First-principles data

rhombohedral LaAlO3 (R-3c), +1% biaxial strain in the (10-10) plane | HSE06+BSE | refractive index n at 589 nm with electron-hole interaction: 2.143 [experiment: unstrained LaAlO3 (R-3c): refractive index = 2 (at 1240 nm, spectroscopic ellipsometry)]
Ruddlesden-Popper Sr2SnO4 (I4/mmm), at 3 GPa | HSE06+BSE | refractive index n at 589 nm with electron-hole interaction: 2.030
YLuAl2O6 (P-3m1), on the lattice of YLuSc2O6 | HSE06+BSE | refractive index n at 589 nm with electron-hole interaction: 1.965
LuScCu2O2Se2 (P4mm), at 10 GPa | HSE06+BSE | refractive index n at 589 nm with electron-hole interaction: 3.019